Computed values

DFT-r2SCAN gives pyrite-type ruthenium ditelluride an E_f of -0.39 eV atom⁻¹. Measurements on it find a formation enthalpy of -121.1 kJ/mol (powder, 298.15 K, Knudsen effusion mass spectrometry at 860-1030 K). DFT-r2SCAN gives Li6Ni2CuN3 (space group P-31m) an E_f of -0.38 eV atom⁻¹. DFT-r2SCAN predicts that BaLaSbO5 (space group P4_2/n) (non-spin-polarized) has an E_f of -2.56 eV atom⁻¹. r2SCAN+rVV10 predicts that Sb2F5 (space group C2) has an E_f of -2.38 eV atom⁻¹. r2SCAN+rVV10 predicts that InAsSe3 (space group P6_3mc) has an E_f of -0.33 eV atom⁻¹. DFT-r2SCAN predicts that Ba8CeSnIr4O24 (space group R-3m) has an E_f of -2.19 eV atom⁻¹. DFT-r2SCAN gives Ta3V (space group R-3m) an E_f of 0.04 eV atom⁻¹. DFT-r2SCAN predicts that Hf3PtC2 (space group C2/m) has an E_f of -1.05 eV atom⁻¹.